Simulation summary

Al2PAs [P3m1], Hg_Al center (next to 3 As and 1 P), 1 in 18 | vdW-DF-C09 | computed widest band gap in the vicinity of the Fermi level 1.497 eV | computed electronic gap between occupied and empty levels 0.000 eV
Sc2InAl3N6 [Amm2], neutral V_Sc center (site 1 of 2), 24-atom cell | DFT-PBEsol (remark: doubtful: the moment doesn't fit the electron count, so bands are partly filled on this k-mesh) | computed widest band gap in the vicinity of the Fermi level 1.761 eV | computed electronic gap between occupied and empty levels 0.000 eV
Cu2GaAlO4 [C2/m], neutral V_Cu center, under +2.4% of biaxial strain in the (10-10) plane, 32-atom cell | AM05 | computed widest band gap in the vicinity of the Fermi level 1.580 eV | computed electronic gap between occupied and empty levels 0.000 eV; vs experimental value: undoped CuAl0.5Ga0.5O2 (alloy, R-3m): band gap 2.84 eV (optical absorption)
M'-YTaO4 [P2/c] | DFT-PBE | computed widest band gap in the vicinity of the Fermi level 4.089 eV | computed electronic gap between occupied and empty levels 4.089 eV; vs experimental value: optical gap 5.1 eV (at an unstated temperature, from absorption and luminescence, on a powder)
HfTi2Si3C6 [P31m] | TASK | computed widest band gap in the vicinity of the Fermi level 1.623 eV | computed electronic gap between occupied and empty levels 1.623 eV
Tl3SbS3 [R3m], neutral Sb-on-S antisite, 28-atom cell | DFT-PBEsol | computed widest band gap in the vicinity of the Fermi level 0.376 eV | computed electronic gap between occupied and empty levels 0.000 eV; vs experimental value: undoped Tl3SbS3 (R3m): band gap 1.48 eV (direct)
Mg2TiGeO6 [R3], neutral Ge_i center, 40-atom cell | TPSS | computed widest band gap in the vicinity of the Fermi level 1.833 eV | computed electronic gap between occupied and empty levels 1.606 eV
TaRuSb [F-43m], neutral Ta-on-Sb antisite, 24-atom cell | DFT-PBE | computed widest band gap in the vicinity of the Fermi level 0.304 eV | computed electronic gap between occupied and empty levels 0.304 eV
CaI2 [Pnnm] | DFT-HSE06 | computed widest band gap in the vicinity of the Fermi level 4.662 eV | computed electronic gap between occupied and empty levels 4.662 eV; vs experimental value: CaI2 (P-3m1): band gap 6.0 eV
SiO2 [P1], neutral V_O center (site 3 of 8), 24-atom cell | DFT-PBE | computed widest band gap in the vicinity of the Fermi level 5.097 eV | computed electronic gap between occupied and empty levels 5.097 eV; vs experimental value: undoped SiO2 (phase not stated): band gap 9.0 eV (300 K)
LiC [Immm], Na_Li center, 1 in 16 | HSE06@PBE | computed widest band gap in the vicinity of the Fermi level 4.655 eV | computed electronic gap between occupied and empty levels 4.655 eV
tetragonal scheelite BiVO4 [I41/a], Cl_O center, 12.5% Cl | DFT (LDA) | computed widest band gap in the vicinity of the Fermi level 2.106 eV | computed electronic gap between occupied and empty levels 0.287 eV
Mg2SnGeO6 [R3], neutral V_Mg center (site 2 of 2), 40-atom cell | DFT-PBE | computed widest band gap in the vicinity of the Fermi level 1.982 eV | computed electronic gap between occupied and empty levels 0.141 eV
Mg3Zn3S5Se [P3m1], neutral Se vacancy, 48-atom cell | r2SCAN+rVV10 | computed widest band gap in the vicinity of the Fermi level 1.808 eV | computed electronic gap between occupied and empty levels 1.808 eV
anatase TiO2 [I41/amd], Sb_Ti center, 10% Sb | WC | computed widest band gap in the vicinity of the Fermi level 2.418 eV | computed electronic gap between occupied and empty levels 0.000 eV; vs experimental value: undoped TiO2 (anatase, I41/amd): band gap 3.2 eV (bulk)
Si12ON15 [P1] | DFT-PBE | computed widest band gap in the vicinity of the Fermi level 1.929 eV | computed electronic gap between occupied and empty levels 0.577 eV